With PET-MAD-S 1.6 (machine-learned potential), we obtain for a neutral Ge vacancy defect (5-fold site) in BaMg₄Ge₃ (space group P4/mmm) (supercell size: 32 atoms, reference: pure elements) a defect formation enthalpy ΔH_f of 2.13 eV.
With HSE06+D3(BJ), we obtain for WTiMo₂Se₇S (space group P1) (intermediate pair) a DOS within ~0.4 eV of E_F of 0.194 states/eV per atom.
Calculations on a Mg dopant on an Ag site (10-fold site) in LaAg₉Zn₃ (space group P-1) (1 in every 18 substituted) with HSE06 yield an energy of substitution of -0.27 eV.
Calculations on a neutral Ga vacancy defect in IrPdCuGa (space group F-43m) (supercell size: 32 atoms, reference: pure elements) with PET-OMat-S (machine-learned potential) yield a defect formation enthalpy ΔH_f of 3.24 eV.
Calculations on the (10-11) surface of IrPt2Sn4 (space group R-3m) (10.9 Å film) with r²SCAN yield a DOS within ~0.2 eV of E_F of 0.445 states/eV per atom.
Calculations on neutral C in an interstitial position in Pd₃Al (space group I4/mcm) (32-atom supercell) with rev-vdW-DF2 yield a DOS within ~0.4 eV of E_F of 0.401 states/eV per atom.
With MACE-MPA-0 (machine-learned potential), we obtain for zinc-blende SnC (space group F-43m) a cell volume per atom of 16.1 Å³ per atom.
Calculations on a neutral Al vacancy defect (site 3 of 3) in CaCu₆Al₆ (space group C2/m) (supercell size: 26 atoms, reference: pure elements) with PET-OMat-S (machine-learned potential) yield a defect formation enthalpy ΔH_f of 1.60 eV.
With r2SCAN+SOC, we obtain for a neutral N vacancy defect in Zr₃IrN (space group Cmcm) (30-atom supercell) a DOS within ~0.4 eV of E_F of 0.618 states/eV per atom.
With HSE06, we obtain for the (10-10) surface plane of Sc₃RhAl₃Sn₂ (space group P-62m) (slab thickness = 12.0 Å) a calculated bandgap of 0.00 eV.
Calculations on the neutral Se self-interstitial in Mg₂SeTe (space group R3m) (52-atom supercell) with WC yield a calculated widest gap in the density of states around E_F of 1.867 eV and a calculated occupied-unoccupied gap of 1.867 eV.
Calculations on a neutral P vacancy (site 1 of 2) in BaCdP2O7 (space group P-1) (44-atom cell, from the pure elements) with r²SCAN yield a defect formation enthalpy ΔH_f of 11.29 eV.
With HSE06, we obtain for Ni6SbTe2 (space group I4mm) a DOS within ~0.4 eV of E_F of 0.412 states/eV per atom.
With r2SCAN+D3(BJ)-ATM, we obtain for a Cl dopant on a S site (site 2 of 3) in La₃CuGeS₇ (space group P6₃) (1 in every 14 substituted) an energy of substitution of 0.79 eV.
As measured, BaZrF6 (Cmme) has a volume of 15.02 Å³/atom (293 K, diffraction). With vdW-DF-cx, we obtain for barium hexafluorozirconate (space group Cmme) (remark: doubtful: it relaxed to a cell whose proportions differ from the given one's by over 8%) a cell volume per atom of 14.4 Å³ per atom.
With r²SCAN, we obtain for MnRe₅Cd₂Ge₄ (space group Cmmm) (remark: not the ground state; doubtful: the cell and its end members may not have kept one structure) a formation energy referenced to the P6/mmm phases of Mn₃CdGe₂ and Re₃CdGe₂ of -26.02 meV per atom.